Computed values

Q: What does r2SCAN meta-GGA give for Au₅Sn in R32 (sheared by +4.5% between the [0001] and [11̄00] axes) (remark: doubtful)?
A: The energy difference ΔE with respect to the unstrained lattice is 3.386 meV per atom.

Q: What does DFT (PBEsol) give for FeLuO₆Sr₂ in Fm3̄m (ε_biax = +2% in the (001) plane, all other strains zero) (remark: not the ground state)?
A: The maximum site-projected spin moment is 2.358 Bohr magnetons, the energy difference ΔE with respect to the unstrained lattice is 10.57 meV per atom and the avg. in-plane stress (+ = tension) is 6.841 GPa.

Q: What does DFT (PBEsol) give for Au₂Ge₂Np in I4/mmm (remark: not the ground state)?
A: The spin polarization ratio near the Fermi energy is 85.52 % and the maximum site-projected spin moment is 3.812 Bohr magnetons.

Task: estimate the HSE06 hybrid DFT result for manganese(II) telluride in P6₃/mmc (ε_biax = +1% in the (0001) plane).
Answer: maximum site-projected spin moment 4.325 Bohr magnetons
In the lab, MnTe (P63/mmc) shows an ordered moment of 4.62 μB (for Mn, at 2 K, by neutron diffraction, on a single crystal).

Task: estimate the r2SCAN meta-GGA result for Al₃Co₃NbTa in P4mm (ε_biax = +2% in the (001) plane, all other strains zero).
Answer: mean nearest-neighbour distance 2.514 Å, d_min(Ta–first shell) 2.431 Å and distance from tantalum to the furthest atom in its first coordination sphere 2.431 Å

Task: estimate the rev-vdW-DF2 result for elemental nitrogen in Immm (external pressure of 3 GPa) (remark: doubtful).
Answer: directional harmonic mean hole mass ⟨1/mh*⟩⁻¹ 3.506 m_0

Q: What does HSE06+D3 give for urea (CH₄N₂O) in P4̄2₁m (remark: without LO-TO splitting)?
A: The highest optical phonon frequency at Γ is 3640 cm-1.
Experimentally, CH4N2O (P-421m) has a highest zone-centre phonon of 3453 cm⁻¹ (film, FTIR transmission).

Task: estimate the SevenNet-l3i5 (machine-learned potential) result for UFe2Si2 in I4/mmm (+1.5% biaxial strain in the (001) plane).
Answer: energy difference ΔE with respect to the unstrained lattice 6.306 meV per atom and avg. in-plane stress (+ = tension) 4.588 GPa

Q: What does r2SCAN meta-GGA give for Al₃Co₂W₃ in P6̄2m (ε_biax = -1.2% in the (112̄0) plane)?
A: The strain along the (112̄0) plane normal is 1.740 %.

Q: What does DFT (PBEsol) give for HgInPSe in R3m?
A: The polycrystalline shear modulus in the Voigt-Reuss-Hill approximation is 22.40 GPa, the E_Hill is 59.59 GPa, the elastic stiffness constant C11 is 91.05 GPa, the elastic stiffness constant C12 is 39.80 GPa, the elastic stiffness constant C13 is 39.38 GPa and the elastic stiffness constant C33 is 109.2 GPa.

Task: estimate the HSE06 hybrid DFT result for GST-124 in R3m (+2.4% [112̄0] uniaxial strain, lateral dimensions fixed).
Answer: calculated Eg (direct) 0.400 eV

Task: estimate the DFT-LDA result for Br₄Cl₂Ge₃ in P3̄m1 (ε_biax = +3.6% in the (0001) plane).
Answer: calculated band gap 1.93 eV

Task: estimate the MACE-MPA-0 (machine-learned potential) result for Li₄O₅U in I4/m (ε_biax = +1.5% in the (001) plane).
Answer: atomic volume 10.6 Å³/atom

Q: What does PET-OMAD-S (machine-learned potential) give for Ge₄HgIr₈Li₃ in I4/mmm?
A: The bulk modulus B0 is 168 GPa.

Q: What does DFT (PBEsol) give for AsCu₂LaP in Cmcm?
A: The formation energy is -0.74 eV atom⁻¹.

Q: What does HSE06+D3(BJ) give for carbon disulphide in R3̄c (remark: doubtful: it includes the strain energy of another functional's geometry)?
A: The formation energy is 0.28 eV atom⁻¹.

Task: estimate the HSE06 hybrid DFT result for CoLa₄Rh₅Sn₄ in Pm (remark: doubtful: it includes the strain energy of another functional's geometry).
Answer: formation energy -0.70 eV atom⁻¹

Task: estimate the HSE06 hybrid DFT result for ZnS in P3m1 (-2.4% biaxial strain in the (11-20) plane, other dimensions held).
Answer: calculated Eg (direct) 3.591 eV and directional harmonic mean hole mass ⟨1/mh*⟩⁻¹ 0.437 m_0
As measured, unstrained ZnS (phase not stated) has a hole mass of 0.59 m_e. As measured, unstrained ZnS (sphalerite, F-43m) has a band gap of 3.6 eV (at Γ).

Task: estimate the BLYP result for InMo₆Si in P4/mmm (same cell size and shape as Mo₆AlSi).
Answer: density of states within about 0.2 eV of the Fermi energy 0.870 states/eV per atom

Task: estimate the DFT (PBEsol) result for Cs₂CuKRb₂Sb₂ in R3̄m (ε_biax = +2% in the (101̄0) plane, all other strains zero) (remark: doubtful).
Answer: directional harmonic mean hole mass ⟨1/mh*⟩⁻¹ 1.427 m_0

Q: What does r2SCAN+rVV10 give for ordered ZnS₀.₇₅Se₀.₂₅ in Amm2?
A: The atomic volume is 19.1 Å³/atom.

Q: What does HSE06+D3(BJ) give for C₁₈H₁₀Br₂O₂S₂ in P2₁/c?
A: The atomic volume is 11.7 Å³/atom.

Q: What does PET-OMAD-S (machine-learned potential) give for CuGePS in R3m?
A: The elastic stiffness constant C44 is 34.22 GPa, the isotropic Poisson ratio (VRH) is 0.311, the isotropic aggregate VP is 5.456 km s⁻¹, the shear sound speed (polycrystalline) is 2.858 km s⁻¹ and the Debye temperature from elastic constants is 360.2 K.

Q: What does rVV10 give for C14H14N4O6 in P-1 (+1.2% uniaxial strain along [010])?
A: The energy difference ΔE with respect to the unstrained lattice is 0.076 meV per atom and the uniaxial stress (+ tensile, − compressive) is 0.225 GPa.

Task: estimate the rVV10 result for C₅FeO₅ in C2/c (external pressure of 1 GPa) (remark: doubtful).
Answer: directional harmonic mean hole mass ⟨1/mh*⟩⁻¹ 5.359 m_0

Q: What does PBEsol+DMFT give for Mg₂Sc₂Ti in I4/mmm?
A: The largest paramagnetic-state d-shell local moment at long times is 0.256 Bohr magnetons, the largest instantaneous d-shell magnetic moment is 1.708 Bohr magnetons and the quasiparticle mass enhancement is 1.108.

Task: estimate the PBEsol+DMFT result for Fe3Al in Fm-3m (-1% biaxial strain in the (111) plane).
Answer: largest paramagnetic-state d-shell local moment at long times 2.181 Bohr magnetons and largest instantaneous d-shell magnetic moment 2.518 Bohr magnetons

Task: estimate the MACE-MPA-0 (machine-learned potential) result for double perovskite GeLa₂MgO₆ (ε_biax = -2% in the (0001) plane).
Answer: atomic volume 11.7 Å³/atom

Q: What does CHGNet 0.3.0 (machine-learned potential) give for FeO₆Sc₂Sr in R3̄?
A: The bulk modulus B0 is 96 GPa.

Task: estimate the LAK result for C₄SiTa₂Zr in R3m.
Answer: density of states within about 0.2 eV of the Fermi energy 0.182 states/eV per atom

Task: estimate the DFT (PBEsol) result for CrSb2 in Pnn2.
Answer: atomic volume 21.9 Å³/atom
Experimentally, CrSb2 (Pnnm) has a volume of 22.59 Å³/atom (diffraction).

Task: estimate the HSE06 hybrid DFT result for CdK₂SiTe₄ in I4̄2m (ε_biax = +3% in the (110) plane, all other strains zero).
Answer: calculated band gap 1.99 eV